First-principles data

Hf3SnO8 (Amm2)
functional: GGA-PBEsol
atomic volume: 11.0 Å^3/atom

aluminum telluride (P-3m1), uniaxial strain ε = -2.4% along [11-20]
functional: PBE+D3(BJ)
atomic volume: 26.4 Å^3/atom

HfTi3Si2Ge2 (Pmmm)
functional: PET-OMat-S (machine-learned potential)
atomic volume: 16.3 Å^3/atom

1T-niobium ditelluride (P-3m1)
functional: rev-vdW-DF2
atomic volume: 27.4 Å^3/atom
measured: NbTe2 (C2/m): volume = 26.20 Å³/atom (diffraction)

Li2Co3TaO8 (R-3m), +2% uniaxial strain along [0001]
functional: GGA-PBEsol
atomic volume: 9.6 Å^3/atom

ZrMoGeSi3 (Amm2)
functional: GGA-PBEsol
atomic volume: 15.1 Å^3/atom

InAlGa2N3P (Pm), ε_biax = -1% in the (001) plane
functional: DFT-LDA
atomic volume: 13.8 Å^3/atom

HfZr2TiO8 (Pm), +1% uniaxial strain along [001]
functional: DFT-LDA
atomic volume: 19.4 Å^3/atom

6H-silicon carbide, initial symmetry P63mc, configuration 2
functional: GGA-PBEsol
atomic volume: 10.4 Å^3/atom
measured: volume = 10.36 Å³/atom (6-layer polytype, diffraction)

ScCuCr2S4 (P4/mmm)
functional: GGA-PBE
atomic volume: 16.6 Å^3/atom

TaNb2HfC3 (R3m)
functional: MACE-MPA-0 (machine-learned potential)
atomic volume: 12.9 Å^3/atom

tantala (Pmmn)
functional: GGA-PBEsol
atomic volume: 13.8 Å^3/atom
measured: Ta2O5 (Pmmm): volume = 12.73 Å³/atom (diffraction)

tetragonal PTO, ε_biax = -1% in the (110) plane
functional: GGA-PBE
atomic volume: 13.8 Å^3/atom
measured: unstrained PbTiO3 (P4mm): volume = 12.62 Å³/atom (298 K, diffraction)

Rb2MnCoF6 (P4/mmm)
functional: PBE+U
atomic volume: 15.3 Å^3/atom

InGaS2 (P-6m2)
functional: PBE+D4
atomic volume: 23.6 Å^3/atom

Ca2SnZrO6 (Fm-3m)
functional: GGA-PBE
atomic volume: 13.8 Å^3/atom

MoSeTe (Imm2), Imm2-ordered, unlike-pair fraction 65%
functional: rev-vdW-DF2
atomic volume: 23.0 Å^3/atom

eta2-AlCu, ε_biax = +2.4% in the (100) plane
functional: GGA-PBE
atomic volume: 14.6 Å^3/atom
measured: unstrained AlCu (C2/m): volume = 14.03 Å³/atom (diffraction)

YInGaN3 (C2/m)
functional: MACE-MPA-0 (machine-learned potential)
atomic volume: 12.7 Å^3/atom

rock-salt rubidium bromide (Fm-3m)
functional: LAK
atomic volume: 40.7 Å^3/atom
measured: volume = 40.65 Å³/atom (diffraction)

TiTaAl2 (P3m1), ε_biax = -1.2% in the (0001) plane
functional: SevenNet-l3i5 (machine-learned potential)
atomic volume: 16.9 Å^3/atom

LuNiFeO4 (R3m), +1.2% biaxial strain in the (0001) plane
functional: PET-OMat-S (machine-learned potential)
atomic volume: 12.4 Å^3/atom

Li2La2Ti3S10 (I4/mmm), at 4 GPa
functional: PET-OMAD-S (machine-learned potential)
atomic volume: 18.0 Å^3/atom

Zn4S3Te (Cm)
functional: r2SCAN meta-GGA
atomic volume: 21.7 Å^3/atom

half-Heusler yttrium platinum bismuthide
functional: r2SCAN meta-GGA
atomic volume: 25.1 Å^3/atom

Li5Sb (R32)
functional: GGA-PBE
atomic volume: 18.4 Å^3/atom

CdZnS2 (P63mc), ε_biax = +2% in the (10-10) plane
functional: WC
atomic volume: 22.3 Å^3/atom

ZrTi3Si2Ge2 (Pm), ε_biax = -1.6% in the (010) plane
functional: MACE-MPA-0 (machine-learned potential)
atomic volume: 15.8 Å^3/atom

WMoS2Se2 (Pm)
functional: GFN1-xTB (tight binding)
remark: doubtful: it relaxed to a cell whose proportions differ from the given one's by over 8%
atomic volume: 18.2 Å^3/atom

BeAu2 (I4/mmm)
functional: optB88-vdW
atomic volume: 14.5 Å^3/atom

sodium peroxide (P63/mmc)
functional: MACE-MPA-0 (machine-learned potential)
atomic volume: 17.9 Å^3/atom
measured: NaO (P-62m): volume = 12.48 Å³/atom (diffraction)

Na2CoC2O6 (P-1)
functional: PBE+U
atomic volume: 10.9 Å^3/atom